crystal, space group, system, measured, method, volume per atom [Å^3/atom]
Zn2Gd2O5, #15, -, -, PBE+U, 13.9
PbSi2Ge3, #156, under biaxial strain of +1.5% in the (0001) plane, -, PBE, 26.0
SnMg6S4Te3, #71, under biaxial strain of +0.5% in the (001) plane, -, PET-OMAD-S+D3(BJ) (machine-learned potential), 21.2
body-centered cubic Ta, -, -, volume = 18.01 Å³/atom (diffraction), LAK, 19.0
TiGeO4, #14, uniaxial [100] strain of -3%, -, PET-MAD-S 1.6+D3(BJ) (machine-learned potential), 9.7
CaTiO3, P4mm, -, "CaTiO3 (Pnma): volume = 11.17 Å³/atom (298 K, diffraction)", LDA, 11.3
ordered SnSe0.5Te0.5, #123, under biaxial strain of +2.25% in the (100) plane, -, PBEsol, 29.7
Sn3Cd2O8, #12, -, -, LDA, 13.2
Ru4GeP, P4mm, -, -, PBEsol, 13.9
wurtzite CuH, -, -, volume = 8.36 Å³/atom (diffraction), PBEsol, 7.8
MoW2S9, Cmmm, at 2 GPa, -, PBE, 27.5
ZrMn6Sn6, P6/mmm, -, -, PBE, 17.4